ordered GaP0.5As0.5 (Pmn2_1), +1% (001) biaxial strain / PBE+D3(BJ) / theoretical band gap 0.90 eV [experiment: unstrained GaP0.5As0.5 (alloy, F-43m): band gap = 2.0 eV (300 K)]
Ba2PbHf3O9 (P4/mmm), -0.75% biaxial strain in the (110) plane / PBEsol / theoretical band gap 3.35 eV
HfSi3O8 (C2), cell parameters taken from GeSi3O8 / HSE06@PBE / theoretical band gap 7.13 eV
ordered InGa0.5Al0.5O3 (P-6m2), uniaxial [0001] strain of +2.4% / PBE+D3 / theoretical band gap 1.81 eV
Y4PO4Cl (C2/m) / HSE06@PBE / theoretical band gap 1.53 eV
Be2YN2Cl (P-6m2) / GW (G₀W₀@PBE) / theoretical band gap 2.63 eV
Ba3HfSn2O9 (Cmmm) / r²SCAN / theoretical band gap 2.41 eV
CaMgAsI (Pmm2) / LDA / theoretical band gap 1.08 eV
Mg4NAsCl2 (I-4m2) / HSE06@PBE / theoretical band gap 2.17 eV
MgO (Fm-3m), +0.8% biaxial strain in the (111) plane / GW (G₀W₀@PBE) / theoretical band gap 6.68 eV [experiment: unstrained MgO (Fm-3m): band gap = 7.7 eV (approximate)]
rock-salt silver bromide (Fm-3m) / GW (G₀W₀@PBE) / theoretical band gap 1.83 eV [experiment: band gap = 2.7 eV (rock-salt)]
TiMoN2 (P3m1) / PW91 / theoretical band gap 0.00 eV